{"formula": "In3GaAs2Sb2", "sg": "R3m", "case": "uniaxial strain ε = -0.5% along [11-20]", "xc": "vdW-DF-cx", "average volume per atom [Å³/atom]": 31}
{"formula": "ZrSSe", "sg": "P3m1", "xc": "LDA", "average volume per atom [Å³/atom]": 22}
{"formula": "Ta2Nb2V2C5N", "sg": "Pm", "case": "under biaxial strain of -1% in the (001) plane", "xc": "PET-OMat-S (machine-learned potential)", "average volume per atom [Å³/atom]": 11}
{"formula": "GeSi5N8", "sg": "Pm", "case": "-1.5% uniaxial strain along [001]", "xc": "PBE", "average volume per atom [Å³/atom]": 11}
{"formula": "Ga4AlP2As3", "sg": "R3m", "case": "under biaxial strain of -2.25% in the (0001) plane", "xc": "GFN1-xTB (tight binding)", "average volume per atom [Å³/atom]": 22}
{"formula": "CoNi4Si10", "sg": "I4/mmm", "xc": "PET-OMat-S (machine-learned potential)", "average volume per atom [Å³/atom]": 13}
{"formula": "W2Mo2Se3Te5", "sg": "P3m1", "case": "-1% uniaxial strain along [0001]", "xc": "rev-vdW-DF2", "average volume per atom [Å³/atom]": 23}
{"formula": "SnGe3Se2S2", "sg": "Pm", "xc": "rev-vdW-DF2", "average volume per atom [Å³/atom]": 23}
{"formula": "GeHfO4", "sg": "P-3m1", "case": "at 2 GPa", "xc": "PET-OMAD-S (machine-learned potential)", "average volume per atom [Å³/atom]": 24, "experiment": "GeHfO4 (I41/a) at ambient pressure: volume 10.34 Å³/atom (diffraction)"}
{"formula": "CuAu-ordered InGaSb2", "sg": "P-4m2", "xc": "PET-OMAD-S (machine-learned potential)", "average volume per atom [Å³/atom]": 32}
{"formula": "Cu2NiSn", "sg": "F-43m", "xc": "r2SCAN", "average volume per atom [Å³/atom]": 13, "experiment": "Cu2NiSn (Fm-3m): volume 13.26 Å³/atom (diffraction)"}
{"formula": "B3 aluminium antimonide", "xc": "PET-MAD-S 1.6 (machine-learned potential)", "average volume per atom [Å³/atom]": 30, "experiment": "volume 28.86 Å³/atom (diffraction)"}
{"formula": "InGa5N6", "sg": "R3", "xc": "PBE", "average volume per atom [Å³/atom]": 12}
{"formula": "Sr2HfSnO6", "sg": "P4/mmm", "xc": "PBE", "average volume per atom [Å³/atom]": 14}
{"formula": "MnCuAlSn", "sg": "P4mm", "case": "+2.4% biaxial strain in the (001) plane", "xc": "PBEsol", "average volume per atom [Å³/atom]": 15}
{"formula": "MgCd2HgTe4", "sg": "Pm", "xc": "LDA", "average volume per atom [Å³/atom]": 33}